Calculated properties

## Sn2S2SeTe [P3m1, trigonal]
PBE+D3 results
lowest optical-branch frequency at the BZ center (negative for an imaginary mode): 22.99 cm^-1

## Ba2TiSnO6 [P4/mmm, tetragonal]
rev-vdW-DF2 results
theoretical minimum direct energy gap: 2.596 eV

## rutile GeO2 [P4_2/mnm, tetragonal], under biaxial strain of +2.25% in the (110) plane, other dimensions fixed
MACE-MPA-0 (machine-learned potential) results
lowest optical-branch frequency at the BZ center (negative for an imaginary mode): 169.9 cm^-1

## MgZn5O6 [Cm, monoclinic], +2.4% uniaxial deformation along [100]
PBE results
maximum first-shell Mg–neighbour separation r_max: 2.001 Å
mean transverse normal strain: -0.826 %

## WReTe4 [P-6m2]
rev-vdW-DF2 results
mean atomic volume: 26 Å^3/atom

## CaPtGa [Pnma]
PBEsol results
mean atomic volume: 19 Å^3/atom
experiment: volume 20.14 Å³/atom (diffraction)

## Cs2PtI6 [Fm-3m]
PBE results
theoretical minimum direct energy gap: 0.588 eV
experiment: band gap 1.3 eV (powder, experimental gap)

## ZrO2 [Pbcn]
PBEsol results
cell length a: 4.859 Å
unit-cell parameter b: 5.827 Å
lattice parameter c: 16.07 Å
theoretical density: 5.397 g/cm^3
mean nearest-neighbor separation: 2.076 Å
experiment: ZrO2 (phase not stated): density 6.1 g/cm³ (ceramic, hot isostatically pressed)

## MoSnN2 [R-3m], at 7.5 GPa
r²SCAN results
cell length a: 2.966 Å
lattice parameter c: 19.48 Å
theoretical density: 8.143 g/cm^3
mean nearest-neighbor separation: 2.230 Å
⟨d⟩ from the Mo site to its 6 NNs: 2.077 Å

## NaLiNiF4 [P4122]
r²SCAN results
total magnetic moment per atom: 0.3 μ_B/atom

## Ge2SeTe [P2_1/m, monoclinic]
HSE06 results
theoretical minimum direct energy gap: 0.995 eV

## CdZn2Te3 [Cm, monoclinic], Cm configuration, 39% heteroatomic pairs
PBE+D3(BJ) results
theoretical minimum direct energy gap: 0.844 eV